1. orthorhombic InYB2N4 [Pmm2]: PET-OMAD-S (machine-learned potential) atomic volume 11 Å3/atom
2. monoclinic Cd3ZnSe4 [P21]: r2SCAN atomic volume 27 Å3/atom
3. cubic copper(II) oxide [Fm-3m], under 8 GPa pressure: r2SCAN atomic volume 9 Å3/atom; vs measured: CuO (C2/c) at ambient pressure: volume 10.13 Å³/atom (diffraction)
4. rhombohedral In4NP2As [R3m]: MACE-MPA-0 (machine-learned potential) atomic volume 24 Å3/atom
5. orthorhombic magnesium silicon nitride [Ima2]: PBE atomic volume 12 Å3/atom
6. orthorhombic RbYCdN2 [P222], -2.4% (100) biaxial strain: PBEsol atomic volume 23 Å3/atom
7. C38-type manganese aluminum germanide, -3% [001] uniaxial strain: PBEsol atomic volume 14 Å3/atom; vs measured: unstrained MnAlGe (P4/nmm): volume 15.15 Å³/atom (diffraction)
8. Ba3CoRuO6 [C2/c]: PBE+U atomic volume 16 Å3/atom
9. tetragonal Ni2InSn [P4mm], under 4 GPa pressure: PBEsol atomic volume 16 Å3/atom
10. MgGeN2 [P3m1], -1% biaxial strain in the (0001) plane: PET-MAD-S 1.6 (machine-learned potential) atomic volume 12 Å3/atom
11. trigonal LaBiSc2O6 [P3m1]: SevenNet-l3i5 (machine-learned potential) atomic volume 14 Å3/atom
12. trigonal Ca2Mg4PBi3 [P3m1]: PBEsol atomic volume 27 Å3/atom
13. AuAlSn2O6 [Pmm2], at 5 GPa: PBEsol atomic volume 12 Å3/atom
14. monoclinic LaYCo4P4 [C2/m], +1% (001) biaxial strain: SevenNet-0 (machine-learned potential) atomic volume 15 Å3/atom
15. tetragonal MnFePt3Ni3 [P-4m2], +3% (001) biaxial strain: MACE-MPA-0 (machine-learned potential) atomic volume 14 Å3/atom
16. monoclinic Pt3PdGe2Si2 [Pm]: PET-OMat-S (machine-learned potential) atomic volume 16 Å3/atom
17. orthorhombic Cs2Se5 [P212121]: PET-OMat-S (machine-learned potential) atomic volume 41 Å3/atom
18. orthorhombic Mg3ZnF8 [Imm2]: SevenNet-l3i5 (machine-learned potential) atomic volume 12 Å3/atom
19. tetragonal Fe6PtPd [P4/mmm]: EAM (force field) atomic volume 12 Å3/atom
20. trigonal Sn6C [P-31c]: GFN1-xTB (tight binding) atomic volume 18 Å3/atom
21. rhombohedral Ag3Cu3Al2 [R-3m]: PET-OMat-S (machine-learned potential) atomic volume 15 Å3/atom
22. tetragonal Cs3CoBr5 [I4/mcm], spin polarization neglected: PBE atomic volume 41 Å3/atom; vs measured: Cs3CoBr5 (I4/mcm): volume 37.39 Å³/atom (diffraction)
23. hexagonal CuPt [P-6m2]: PBEsol atomic volume 13 Å3/atom
24. CaF2 [Fm-3m], -1% biaxial strain in the (111) plane: PBE atomic volume 14 Å3/atom; vs measured: unstrained CaF2 (Fm-3m): volume 13.59 Å³/atom (298 K, diffraction)
25. Hg2Zn5S6Te [R3m]: PET-OMat-S (machine-learned potential) atomic volume 23 Å3/atom
26. tetragonal In5GaP6 [P-4m2], -1% [001] uniaxial strain: PET-OMat-S+D3(BJ) (machine-learned potential) atomic volume 25 Å3/atom
27. monoclinic Se3Cl2 [P21/c], -2.4% [100] uniaxial strain: r2SCAN+D3(BJ) atomic volume 26 Å3/atom
28. LuInO3 [R-3c]: PBE atomic volume 14 Å3/atom
29. orthorhombic CdZn3S4 [Amm2]: PBEsol atomic volume 22 Å3/atom
30. tetragonal NiWNb2Mo4 [P4/mmm], +1.5% (001) biaxial strain: PET-MAD-S 1.6 (machine-learned potential) atomic volume 16 Å3/atom
31. rock-salt HfN [Fm-3m]: PBE atomic volume 12 Å3/atom; vs measured: volume 11.53 Å³/atom (diffraction)
32. monoclinic Be3Cu [C2/m], -3% (010) biaxial strain: PET-OMat-S (machine-learned potential) atomic volume 9 Å3/atom